Mg2Ti4CN (space group P-3m1) | r²SCAN | shear modulus: 69.3 GPa | E: 172 GPa | Poisson's coefficient ν: 0.24 | ρ: 3.67 g/cc | bulk modulus of elasticity: 108 GPa | universal elastic anisotropy index: 0.99
Y2NiPtAl4 (space group Amm2, orthorhombic) | r²SCAN | shear modulus: 61.8 GPa | E: 154 GPa | Poisson's coefficient ν: 0.24 | ρ: 6.07 g/cc | bulk modulus of elasticity: 98.1 GPa | universal elastic anisotropy index: 0.52
Ce3Pd6Sb5 (space group Pmmn) | r²SCAN | mean atomic volume: 22.0 A^3/atom; vs expt.: volume = 21.58 Å³/atom (diffraction)
PbGdCuSe3 (space group Cmcm, orthorhombic) | r²SCAN+rVV10 | main component V_zz of the EFG tensor at Pb: -9.27 ×10²¹ V/m² | asymmetry parameter η of the Pb EFG tensor: 0.37 | main component V_zz of the EFG tensor at Gd: -2.39 ×10²¹ V/m² | asymmetry parameter η of the Gd EFG tensor: 0.85 | magnitude of C_Q(Gd): 73.4 MHz | position of the highest-frequency peak in the gadolinium NQR spectrum: 40.9 MHz